First-principles data

MVS gives Al1 Cu4 Zn1 (C2/m, monoclinic) an electronic density of states near the Fermi level (within about 0.2 eV) of 0.258 states/eV per atom.

PET-OMat-S (machine-learned potential) predicts that Fe1 Ga1 Hf1 Pd1 (I-4m2, tetragonal) has an atomic volume of 15.2 Å^3/atom.

AM05 gives Ta2O5 (C2/m) (+4.5% shear strain between [001] and [010]) a computed minimum direct energy gap of 3.386 eV. Measurements on unstrained Ta2O5 (Amm2) find a band gap of 4.0 eV (powder, diffuse reflectance).

HISS predicts that Al1 Ni2 V1 (P4/mmm, tetragonal) ((001)-plane biaxial strain: +2%) has an electronic density of states near the Fermi level (within about 0.2 eV) of 0.501 states/eV per atom, a mean Fermi velocity ⟨v$_F$⟩ of 4.446 10⁵ m/s, an E(ε) − E(0) of 8.396 meV/atom and a ⟨σ$_∥$⟩ (tension positive) of 5.763 GPa.

DFT (PBEsol) gives CeGa (Cmcm) a unit-cell edge length a of 4.289 Å, a b of 11.03 Å, a cell length c of 4.071 Å, a ρ$_{calc}$ of 7.238 g/cm3, an avg. NN distance r$_{NN}$ of 2.822 Å and a minimum nearest-neighbour distance for Ga of 2.573 Å. When it is measured, a = 4.473, b = 11.339, c = 4.201 Å (on the paper's own axes).

r2SCAN meta-GGA predicts that Sn4Pb2S3Te3 (Pm) (remark: doubtful: the gap is so narrow that the bands may be inverted) has a hole conductivity effective mass (directional harmonic mean) of 0.217 mₑ.

HSE06 hybrid DFT gives Ba2 Ce1 O6 Sn1 (Fm-3m, cubic) a computed E$_{gap}$ of 4.44 eV.

r2SCAN meta-GGA gives Hg1 Pb2 Se1 Te2 (I4/mmm, tetragonal) an electronic density of states near the Fermi level (within about 0.2 eV) of 0.174 states/eV per atom.

DFT (PBEsol) gives Pd2 Pt1 Zn6 (C2/m, monoclinic) ((001)-plane biaxial strain: -0.75%) an electronic density of states near the Fermi level (within about 0.2 eV) of 0.258 states/eV per atom, an E(ε) − E(0) of 0.533 meV/atom and a ⟨σ$_∥$⟩ (tension positive) of -0.652 GPa.

DFT (PBEsol) gives Ti2HfVN4 (R3m) (-3% biaxial strain in the (0001) plane) an atomic volume of 9.3 Å^3/atom.

GW (G0W0 from PBE) gives Ca4MgTe5 (R-3m) (at 3 GPa) a computed E$_{gap}$ of 2.43 eV.

r2SCAN meta-GGA gives Al1 N6 W5 (P3m1, trigonal) an atomic volume of 11.5 Å^3/atom.

PBEsol+DMFT predicts that BaZrPd2Sb2 (P-3m1) (+3% biaxial strain in the (0001) plane) has a maximum dynamically screened moment of a d shell in the paramagnetic state of 0.000 Bohr magnetons, a largest instantaneous d-shell moment m$_{inst}$ of 0.685 Bohr magnetons and a m*/m$_{band}$ of 1.007.

r2SCAN meta-GGA gives Mg2Mn2S3Se (R3m) (on the lattice of Mg2Cd2S3Se) a CBM effective mass of 0.20 mₑ.

DFT (PBEsol) gives wolframite-type magnesium tungsten oxide (P2/c, monoclinic) (uniaxial [010] strain of -1.5%) a CBM effective mass of 2.49 mₑ.

r2SCAN meta-GGA gives K2NiF4-type calcium orthogermanate ((100)-plane biaxial strain: +0.75%) a CBM effective mass of 0.43 mₑ.

r2SCAN meta-GGA predicts that Cd5 Hg1 S3 Te3 (Cm, monoclinic) ((001)-plane biaxial strain: +0.8%) has an atomic volume of 30.4 Å^3/atom.

r2SCAN meta-GGA gives Ga1 Rh8 (I4/mmm, tetragonal) an atomic volume of 13.8 Å^3/atom.

r2SCAN meta-GGA gives Ni3 Pd3 Pt2 (Pmmm, orthorhombic) (in the Fe$_2$Pd$_3$Ni$_3$ lattice) a computed E$_{gap}$ of 0.00 eV.

BEEF-vdW gives Cl1 Cs2 I3 Sr1 (Immm, orthorhombic) an E$_{form}$ of -2.02 eV/atom.

LAK gives Pt4 Te1 (P-42$_1$c, tetragonal) (remark: doubtful: it includes the strain energy of another functional's geometry) an E$_{form}$ of 0.03 eV/atom.

DFT (PBEsol) gives Nb1 Pd1 (P4/mmm, tetragonal) (remark: doubtful: the cell isn't fully relaxed) an electronic density of states near the Fermi level (within about 0.2 eV) of 0.992 states/eV per atom and a mean Fermi velocity ⟨v$_F$⟩ of 3.965 10⁵ m/s.

DFT (PBEsol) predicts that Sr2Pd2SiGe5 (Amm2) has an E$_{form}$ of -0.60 eV/atom.

mBJ gives Cu1 Mn1 O2 (P-1, triclinic) (uniaxial [100] strain of +1%) a magnetic moment of 0.00 Bohr magnetons per atom.

RS-DDH predicts that MgTe (magnesium telluride) (P4$_2$/mnm, tetragonal) (uniaxial [100] strain of -0.5%) has a computed E$_{gap}$ of 3.58 eV. When unstrained MgTe (zincblende, F-43m) is measured, the band gap is 3.4 eV (direct, low temperature).

DD-RSH-CAM gives B2 K4 Li1 Na1 P4 (Cm, monoclinic) a computed E$_{gap}$ of 3.17 eV.

HSE06 hybrid DFT predicts that Bi1 Li2 O6 Ta1 (R3, rhombohedral) (+3% shear, axes [0001] and [11-20]) has an onset of the high-absorption region (α ≥ 10/μm) of 3.563 eV, an optical reflectance for 589 nm light of 15.67 %, a n at 589 nm of 2.311, a 589 nm extinction coefficient of 0.000, a n at 193 nm of 2.681 and a 193 nm extinction coefficient of 0.525.

DFT (PBEsol) gives Ag3 Cu4 Sn3 (P3m1, trigonal) (in the Cu$_4$In$_3$Sn$_3$ lattice) an optical reflectance for 589 nm light of 79.72 %, a n at 589 nm of 1.248, a 589 nm extinction coefficient of 4.422, a n at 193 nm of 0.719 and a 193 nm extinction coefficient of 1.612.

HSE06 hybrid DFT gives Ba3 Nb1 O9 Sr1 Ta1 (P3m1, trigonal) ((0001)-plane biaxial strain: +3%) a unit-cell edge length a of 6.116 Å, a cell length c of 7.390 Å, a ρ$_{calc}$ of 6.364 g/cm3, an avg. NN distance r$_{NN}$ of 2.180 Å, a minimum distance from Ba to its nearest neighbors of 2.875 Å and a maximum first-shell Ba–neighbour separation r$_{max}$ of 3.063 Å.

rev-vdW-DF2 gives Cl2 Mn1 O2 Sn2 (C2/m, monoclinic) (two-up, one-down spin sequence) an avg. NN distance r$_{NN}$ of 2.255 Å.

r2SCAN meta-GGA gives Au1 Y8 (P-62m, hexagonal) an electronic density of states near the Fermi level (within about 0.2 eV) of 1.019 states/eV per atom.

PET-OMat-S (machine-learned potential) predicts that C2 Hf1 Se2 Ti3 (P3m1, trigonal) has an E$_{form}$ of -1.10 eV/atom.